DFT results

When KFeOS in Cmcm is calculated with DFT-r2SCAN, the largest atom-resolved magnetic moment is 3.32 μ_B, the μ_0M is 0.00 T and the min(E_non-FM) − E_FM is -504 meV per magnetic atom. When Pb2FeTaO6 in I4mm is calculated with DFT-HSE06, the largest atom-resolved magnetic moment is 3.86 μ_B, the μ_0M is 0.00 T and the min(E_non-FM) − E_FM is -7 meV per magnetic atom. In experiments on Pb2FeTaO6 (alloy, R3m), the ordered moment is 3.08 μB (for Fe, 10 K, neutron powder diffraction). When CuZn4O5 in I-4 is calculated with r2SCAN+U+rVV10 (remark: the magnetic order is undecided), the largest atom-resolved magnetic moment is 0.69 μ_B, the μ_0M is 0.10 T and the min(E_non-FM) − E_FM is 0.0 meV per magnetic atom. We ran DFT-r2SCAN on Al4W3Re2O21 in Pc and found that its largest atom-resolved magnetic moment is 0.22 μ_B, its μ_0M is 0.02 T, its magnitude of the spin polarisation P at the Fermi energy is 9 % and its min(E_non-FM) − E_FM is 12 meV per magnetic atom. When TlAgTiTe3 in Cmcm is calculated with DFT-r2SCAN (remark: the magnetic order is undecided), the largest atom-resolved magnetic moment is 0.25 μ_B, the μ_0M is 0.00 T, the magnitude of the spin polarisation P at the Fermi energy is 0.00 % and the min(E_non-FM) − E_FM is -3.2 meV per magnetic atom. We ran DFT-r2SCAN on CuNi6O8 in Fm-3m (remark: the magnetic order is undecided) and found that its largest atom-resolved magnetic moment is 1.60 μ_B, its μ_0M is 0.08 T, its magnitude of the spin polarisation P at the Fermi energy is 98 % and its min(E_non-FM) − E_FM is -83 meV per magnetic atom. We ran r2SCAN+rVV10 on La3RuN5 in P4/ncc and found that its largest atom-resolved magnetic moment is 0.59 μ_B, its μ_0M is 0.00 T, its magnitude of the spin polarisation P at the Fermi energy is 0.00 % and its min(E_non-FM) − E_FM is -70.5 meV per magnetic atom. When LiNiPO4 in Pnma is calculated with r2SCAN+U, the largest atom-resolved magnetic moment is 1.73 μ_B, the μ_0M is 0.00 T and the min(E_non-FM) − E_FM is -8 meV per magnetic atom. Experiment gives it an ordered moment of 2.2 μB (for Ni, give or take 0.2, at 5 K, by neutron diffraction, on a single crystal). We ran DFT-r2SCAN on TiFe2BeSi2 in C2/m and found that its largest atom-resolved magnetic moment is 1.73 μ_B, its μ_0M is 0.00 T and its magnitude of the spin polarisation P at the Fermi energy is 0.00 %. When NiPd4O5 in Ama2 is calculated with r2SCAN+U, the largest atom-resolved magnetic moment is 1.59 μ_B, the μ_0M is 0.00 T and the min(E_non-FM) − E_FM is -4 meV per magnetic atom. We ran r2SCAN+U on TiVSiO6 in P42nm and found that its largest atom-resolved magnetic moment is 0.81 μ_B, its μ_0M is 0.00 T and its min(E_non-FM) − E_FM is -2.2 meV per magnetic atom. When Hf5N4 in I4/m is calculated with DFT-r2SCAN (remark: the magnetic order is undecided), the largest atom-resolved magnetic moment is 0.04 μ_B, the μ_0M is 0.03 T and the magnitude of the spin polarisation P at the Fermi energy is 10 %.